Computed values

RbKAl2O4 [Pbca] by DFT (r2SCAN) → V/N 14.8 Å^3/atom
Pb3Sb4O9 [R3, No. 146] by DFT (r2SCAN) → V/N 23.9 Å^3/atom
Li6BP(PO4)2 [Pm, No. 6] by r2SCAN+rVV10 → V/N 10.8 Å^3/atom
Co2NiGaGe2 [Cmmm, No. 65] by DFT (PBEsol) → V/N 13.5 Å^3/atom
Nb2CAs MAX phase [P63/mmc] by DFT (r2SCAN) → V/N 14.4 Å^3/atom
La4Ni3O8 [I4/mmm, No. 139] by r2SCAN+U → V/N 13.9 Å^3/atom; vs measured: volume 13.72 Å³/atom (diffraction)
Li5AgSb2 [P-4m2, No. 115] by DFT (r2SCAN) → V/N 17.8 Å^3/atom
Tl2Hg4AlCl9 [P1] by HSEsol → V/N 31.3 Å^3/atom
KHg2AlTe4 [C2221, No. 20] by DFT (r2SCAN) → V/N 34.8 Å^3/atom
TiPdPb [Fmm2] by DFT (r2SCAN) → V/N 20.5 Å^3/atom
Lu2HfN3 [P-3m1, No. 164] by DFT (r2SCAN) → V/N 12.6 Å^3/atom
Sr2ScIrAsO3 [P4/nmm, No. 129] by DFT (r2SCAN) → V/N 16.3 Å^3/atom
Fe5Ir3 [Cmmm, No. 65] by DFT (r2SCAN) → V/N 13.2 Å^3/atom
GeS2 [P-4m2] by r2SCAN+rVV10 → V/N 22.6 Å^3/atom; vs measured: GeS2 (I-42d): volume 22.88 Å³/atom (diffraction)
ZnGe2Cl6 [P-31m, No. 162] by DFT (r2SCAN) → V/N 25.6 Å^3/atom
HfTeSe [P63mc, No. 186] by r2SCAN+rVV10 → V/N 28.6 Å^3/atom